We ran DFT (PBEsol) on 4H-SiC in P63mc (+1% biaxial strain in the (11-20) plane) and found that its E<sub>strain</sub> is 3.453 meV/atom and its mean in-plane stress σ<sub>∥</sub> (positive = tensile) is 5.351 GPa.

We ran r2SCAN meta-GGA on Al2CS in R3m and found that its hole eff. mass (directional harmonic avg.) is 0.477 m_e.

When Hf<sub>2</sub>SSe<sub>2</sub>Te in P3m1 ([11-20], [0001] shear strain component = +1.12%) is calculated with DFT (PBE) (remark: doubtful), the average DOS within approximately ±0.2 eV of the Fermi level is 0.142 states/eV per atom.

Experimentally, unstrained FeSi (P213) has a Debye temperature of 680 K (single crystal, from elastic constants, from measured low-temperature elastic constants). We ran PET-OMat-S (machine-learned potential) on iron monosilicide in P2<sub>1</sub>3 (at the lattice parameters of RuSi) and found that its speed of sound (longitudinal, polycrystalline) is 5.271 km s⁻¹, its polycrystalline shear wave velocity is 3.594 km s⁻¹ and its θ<sub>D</sub>^el is 492.7 K.

We ran rev-vdW-DF2 on AlGa3P2Sb2 in Cm and found that its average DOS within approximately ±0.2 eV of the Fermi level is 0.323 states/eV per atom.

When AgO<sub>4</sub>I in I-42m ((001) biaxial strain, ε = +1%) is calculated with MACE-MPA-0+D3(BJ) (machine-learned potential), the wavenumber of the lowest-lying optical phonon at the Brillouin zone centre (negative if imaginary) is 68.26 cm-1.

When Li<sub>3</sub>Fe<sub>2</sub>F<sub>7</sub> in C2/c is calculated with r2SCAN meta-GGA, the net spin moment is 0.00 μB/atom.

We ran r2SCAN meta-GGA on Si<sub>2</sub>GeN<sub>4</sub> in P1 (-0.5% uniaxial strain parallel to [010]) and found that its E<sub>strain</sub> is 0.272 meV/atom and its uniaxial stress σ (positive in tension) is -1.575 GPa.